DFT results

B1WC run on ZnO (space group P42/mnm), +2.4% uniaxial strain along [001], other dimensions held finished: calculated direct gap E_g,dir = 2.191 eV; vs lab value: unstrained ZnO (P63mc): band gap = 3.35 eV (300 K)
GW (G₀W₀@r²SCAN) run on A-La2O3, +3.6% shear strain between [0001] and [11-20] finished: calculated direct gap E_g,dir = 5.823 eV; vs lab value: La2O3 (C-form, Ia-3): optical gap = 5.6 eV (film, onset of strong absorption, UV absorption edge)
evGW0@r²SCAN run on monoclinic BiSeBr (space group P2_1/m), on the lattice of BiTeBr finished: calculated direct gap E_g,dir = 2.783 eV; vs lab value: BiSeBr (Pnma): smallest direct gap = 1.54 eV (film, room-temperature photoluminescence peak)
HSE06 run on pyrite-type SiO2 (space group Pa-3), at 1.5 GPa finished: calculated direct gap E_g,dir = 6.716 eV; vs lab value: SiO2 (P42/mnm) at ambient pressure: optical gap = 8.75 eV (single crystal, 290 K, optical absorption threshold)
AM05 run on cubic Sr4O3 (space group P-43m) finished: calculated direct gap E_g,dir = 0.830 eV
vdW-DF-cx run on orthorhombic PbZnS2 (space group Pmn2_1), at 1 GPa finished: calculated direct gap E_g,dir = 0.803 eV
evGW0@r²SCAN run on hexagonal SrTe (space group P6_3/mmc), -2.4% uniaxial strain along [11-20] finished: calculated direct gap E_g,dir = 3.421 eV; vs lab value: unstrained SrTe (Fm-3m): smallest direct gap = 3.6 eV (optical spectroscopy)
PBEsol run on delafossite AgAlO2 (space group R-3m) finished: calculated direct gap E_g,dir = 2.829 eV
HSE06 run on monoclinic SrMg3SnN4 (space group Cm), +0.75% biaxial strain in the (001) plane finished: calculated direct gap E_g,dir = 2.130 eV, strain energy per atom = 0.792 meV atom⁻¹, mean in-plane stress σ_∥ (positive = tensile) = 1.181 GPa
mBEEF run on trigonal BaH2CdO2Cl2 (space group P3m1) finished: calculated direct gap E_g,dir = 3.772 eV
HSE06 run on orthorhombic GePtS2Se2 (space group Imm2) finished: calculated direct gap E_g,dir = 1.193 eV
mTASK run on alpha-AgGaO2 (space group R-3m), -1% uniaxial strain along [11-20] finished: calculated direct gap E_g,dir = 2.905 eV; vs lab value: unstrained AgGaO2 (β, cristobalite structure, Pna21): band gap = 2.18 eV
DD-r²SCANH run on tetragonal GaAl2As2Sb (space group I-4m2), +0.75% uniaxial strain along [100] finished: calculated direct gap E_g,dir = 1.705 eV
RS-DDH run on trigonal Mg2Zn6S5Se3 (space group P3m1), on the lattice of Cd2Zn6S5Se3 finished: calculated direct gap E_g,dir = 3.002 eV
TASK run on monoclinic HfSn3O8 (space group C2/m) finished: calculated direct gap E_g,dir = 3.606 eV
HSE06 run on monoclinic CuAlSTe (space group Cc), +3% biaxial strain in the (001) plane finished: calculated direct gap E_g,dir = 2.368 eV